Compound & Symmetry & System & lab value & Method & Result \\
\hline
LiCa$_2$Mg$_{12}$Ni$_4$AlO$_{20}$ & No. 8 & - & - & r2SCAN+U+rVV10 & D$_{calc}$ 4.21 g cm⁻³; energy relative to competing phases 63 meV atom⁻¹ \\
La$_7$Mg$_5$Hf$_3$TaO$_{24}$ & No. 1 & (1$\bar{1}$0) surface plane & - & DFT (r2SCAN) & surface energy per unit area 1.37 J/m2 \\
Li$_4$Co$_2$Al$_5$ & No. 63 & - & - & DFT (r2SCAN) & mean atomic volume 13.5 Å3/atom \\
KNaTlAlF$_6$ & No. 216 & - & - & G0W0 from r2SCAN & computed G₀W₀ gap 8.95 eV \\
Hg$_3$Ti$_5$Br$_{10}$ & No. 11 & - & - & hybrid DFT (HSE06) & computed E$_g$ 0.64 eV \\
B2 RhIn & - & (110) surface plane, sites: 1 & - & RPA, on RPBE's structures & RPA adsorption energy of O 0.97 eV; OH adsorption energy (RPA) 0.06 eV; E$_{ads}$(O) − E$_{ads}$(OH) (RPA) 0.90 eV \\
ThSi & Cmcm & - & ThSi (Pnma): volume = 24.08 Å³/atom (diffraction) & r2SCAN+rVV10 & mean atomic volume 23.9 Å3/atom \\
ZrTiZn$_4$ & No. 216 & (311) surface plane & - & DFT (r2SCAN) & surface energy per unit area 1.73 J/m2 \\
CaMgTeSe & No. 160 & - & - & r2SCAN+rVV10 & mean atomic volume 25.9 Å3/atom \\
Lu$_2$MgHfO$_6$ & No. 148 & ion: Cu, by: interstitial, directions: 1 & - & a learned potential (on structures that it relaxed and DFT didn't) & ML-potential diffusion barrier for interstitial copper along the most favourable path 1.78 eV \\
CaSc4O6 & C2/m & (001) surface & - & DFT (r2SCAN) & surface energy per unit area 1.35 J/m2 \\
CsRbBa$_2$Hf$_2$Ta$_2$O$_{12}$ & No. 38 & - & - & hybrid DFT (HSE06) & computed minimum direct band gap 3.46 eV \\
CsZr$_6$Nb$_6$Ge$_{12}$Sb$_8$Te$_4$ & No. 69 & - & - & r2SCAN+rVV10 & mean atomic volume 23.8 Å3/atom \\
Sr$_4$PtTi$_3$O$_{12}$ & No. 128 & - & - & DFT (r2SCAN) & magnetic moment per atom 0.00 μ_B/atom \\
RbScTe$_2$ & No. 164 & - & - & r2SCAN+rVV10 & bulk modulus B$_0$ 34 GPa \\
B2 YPd & - & - & - & DFT (r2SCAN) & modulus of rigidity 34 GPa; Young modulus 92 GPa \\
TiW$_4$C$_5$ & No. 194 & (10$\bar{1}$0) surface plane & - & DFT (r2SCAN) & surface energy per unit area 3.50 J/m2 \\
Sr$_7$Sc$_{16}$TeSe$_{32}$ & No. 2 & - & - & HSEsol & magnetic moment per atom 0.00 μ_B/atom \\
V2Mo2O11 & P21/m & - & - & DFT (r2SCAN) & computed E$_g$ 1.63 eV \\
Ti$_2$CoNiSb$_2$ & No. 115 & H interstitial defect & - & DFT (r2SCAN) & net cell magnetic moment change ΔM for one added H atom 0.00 Bohr magnetons \\
Na$_3$AlO$_3$ & No. 12 & (20$\bar{1}$) surface plane & - & DFT (r2SCAN) & surface energy per unit area 0.73 J/m2 \\
ScAlN$_2$ & No. 156 & - & - & DFT (r2SCAN) & mean atomic volume 11.3 Å3/atom \\
Zr$_{36}$TiAl$_{17}$C$_{18}$ & No. 187 & - & - & DFT (r2SCAN) & bulk modulus B$_0$ 129 GPa \\
LaAg$_5$In & No. 62 & - & - & DFT (r2SCAN) & bulk modulus B$_0$ 84 GPa \\
NbS & P4/nmm & (111) surface & - & r2SCAN+rVV10 & surface energy per unit area 0.78 J/m2 \\
Co$_{27}$Ag$_{20}$Ge$_{25}$Si & No. 189 & (0001) surface plane, slab: large & - & learned potential, on a structure that it relaxed and DFT didn't & ΔE_C* (MLFF energy and relaxation, not DFT-relaxed) 3.96 eV; CH$_3$ adsorption energy E$_{ads}$ by machine-learned force field (MLFF-optimised geometry, not re-optimised with DFT) 0.66 eV; MLIP-predicted ΔE_C* − ΔE_CH$_3$* on a structure relaxed with the MLIP only 3.30 eV \\
AlIrI$_2$Br$_4$ & No. 15 & - & - & r2SCAN+rVV10 & ΔH$_f$ -0.75 eV/atom \\
BeSiB2N4 & Pc & - & - & hybrid DFT (HSE06) & mean atomic volume 7.0 Å3/atom \\
BaAu$_2$SnSe$_4$ & No. 23 & - & - & DFT (r2SCAN) & ΔH$_f$ -0.83 eV/atom \\
Tl2ScInO4 & P2/m & - & - & hybrid DFT (HSE06) & computed E$_g$ 1.25 eV \\
Sc$_2$IrCu & No. 225 & - & - & DFT (r2SCAN) & mean atomic volume 16.7 Å3/atom \\
Ag$_2$Mo$_4$S$_9$ & No. 4 & - & - & HSE06+D3 & computed E$_g$ 1.50 eV \\